DFT results

Ag5AuSn2 (Pmm2)
functional: PET-OMat-S (machine-learned potential)
shear modulus (Hill average): 14.37 GPa
Young's modulus (Hill average): 40.62 GPa
Poisson's ratio (Hill average): 0.413
longitudinal speed of sound in a polycrystal: 3.060 km/s
transverse speed of sound in a polycrystal: 1.175 km/s
elastic Debye temperature: 147.6 K

manganese aluminum carbide Mn2AlC2 (Cmmm)
functional: r2SCAN meta-GGA
density of states within about 0.2 eV of the Fermi level: 0.599 states/eV per atom
spin polarisation near the Fermi level: -1.22 %
largest spin moment on one atom: 2.242 μB

SnGe4SiN8 (C2/m)
functional: rev-vdW-DF2
volume: 10.7 Å³/atom

Th2Ag intermetallic (I4/mcm)
functional: optB88-vdW
volume: 28.1 Å³/atom
expt.: volume = 28.06 Å³/atom (diffraction)

2H-SiC (P63mc), -1% biaxial strain in the (11-20) plane
functional: MEAM (force field)
volume: 10.2 Å³/atom
expt.: unstrained SiC (P63mc): volume = 10.34 Å³/atom (diffraction)

hexagonal Na3Sb (P63/mmc), +0.8% biaxial strain in the (0001) plane
functional: DFT (PBEsol)
strain normal to the (0001) plane: -0.149 %

MgZn2O3 (Cm), -2% biaxial strain in the (001) plane
functional: PET-OMat-S (machine-learned potential)
energy relative to the unstrained cell: 6.263 meV/atom
mean in-plane stress, positive in tension: -4.201 GPa

Mg7Ta intermetallic (Fm-3m), uniaxial strain ε = +2% along [001]
functional: DFT (PBE)
volume: 21.2 Å³/atom

KBaI3 (R-3)
functional: WC
volume: 49.6 Å³/atom

Fe4Co3Ni intermetallic (Im-3m)
functional: DFT (PBEsol)
lowest optical phonon at the zone centre (negative if imaginary): -58.45 cm⁻¹

Al4P3As (Amm2)
functional: GW (G0W0 from PBE)
computed band gap: 2.04 eV

Ti2N2O (Cmc21), with the lattice vectors of Ge2N2O
functional: B3LYP
computed band gap: 3.51 eV

thorium technetium silicide ThTc2Si2 (I4/mmm), biaxially strained by +1.6% in the (001) plane
functional: r2SCAN+SOC
volume: 17.9 Å³/atom

Ge5Si7 (Cm), -1% biaxial strain in the (001) plane
functional: MACE-MPA-0 (machine-learned potential)
energy relative to the unstrained cell: 1.746 meV/atom
mean in-plane stress, positive in tension: -1.306 GPa

AuCu3Sn4 intermetallic (C2), biaxially strained by -0.5% in the (001) plane
functional: r2SCAN+rVV10
density of states within about 0.4 eV of the Fermi level: 0.314 states/eV per atom

SnHfO2S (P4/mmm), pressurized to 2 GPa
functional: DFT (PBE)
mean electron effective mass: 0.14 m_e

CsGeI2Br (Pmmm), -1.6% biaxial strain in the (001) plane
functional: SevenNet-0 (machine-learned potential)
volume: 39.7 Å³/atom

lanthanum iron bismuth oxide La2FeBiO6 (R-3)
functional: CHGNet 0.3.0 (machine-learned potential)
remark: not the ground state
elastic constant C11: 172.1 GPa
elastic constant C12: 94.90 GPa
elastic constant C13: 54.00 GPa
elastic constant C33: 131.9 GPa
elastic constant C44: 2.13 GPa

barium phosphide Ba5P4 (Pnma), uniaxial strain ε = +0.8% along [001]
functional: vdW-DF-cx
computed band gap: 0.93 eV

In2GeSiO7 (Cm), biaxially strained by +0.75% in the (100) plane
functional: MACE-MPA-0 (machine-learned potential)
lowest optical phonon at the zone centre (negative if imaginary): 97.00 cm⁻¹

titanium molybdenum hydride TiMoH (Amm2), biaxially strained by -2.4% in the (001) plane
functional: PET-OMat-S (machine-learned potential)
volume: 11.4 Å³/atom

rock-salt VC
functional: DFT-LDA
density of states within about 0.2 eV of the Fermi level: 0.535 states/eV per atom
mean Fermi velocity: 4.858 10⁵ m/s

PdAuSn8 intermetallic (C222), shear strain of +2.25% between the [001] and [100] directions
functional: DFT (PBE)
mean distance to the nearest neighbour: 2.840 Å
shortest distance from Au to its first shell of neighbours: 2.891 Å
longest distance from Au to its first shell of neighbours: 2.945 Å

hafnium zirconium tin oxide HfZr2SnO8 (Amm2), biaxially strained by +0.5% in the (010) plane
functional: DFT (PBE)
longest distance from Sn to its first shell of neighbours: 2.087 Å
strain normal to the (010) plane: -0.456 %

platinum palladium silicide Pt2PdSi (Pmc21)
functional: PET-OMAD-S (machine-learned potential)
remark: doubtful: the cell's symmetry or starting geometry may have kept it from a lower structure
lowest optical phonon at the zone centre (negative if imaginary): 34.49 cm⁻¹

zinc indium sulfide ZnIn2S4, freestanding sheet, -1.2% in-plane biaxial strain
functional: DFT (PBE)
remark: without LO-TO splitting
highest zone-center phonon frequency: 364 cm-1

titanium oxide TiO2 (P3121), uniaxial strain ε = +1.5% along [0001]
functional: GFN1-xTB (tight binding)
volume: 17.0 Å³/atom
expt.: unstrained TiO2 (P42/mnm): volume = 10.41 Å³/atom (diffraction)

SnSi2C3 (Cm)
functional: HSE06@PBE
computed smallest direct gap: 2.146 eV

Sn2GeSiO8 (P3m1)
functional: MACE-MPA-0 (machine-learned potential)
volume: 23.8 Å³/atom

Zn2SSe (P-4m2)
functional: DFT (PBE)
lattice constant a: 3.949 Å
lattice constant c: 5.587 Å
density: 4.607 g/cm³
mean distance to the nearest neighbour: 2.398 Å

Co3Pd (P-3m1)
functional: PET-OMat-S (machine-learned potential)
volume: 12.2 Å³/atom

SnGeN2 (Ima2), -3% biaxial strain in the (010) plane
functional: DFT (PBE)
mean electron effective mass: 0.27 m_e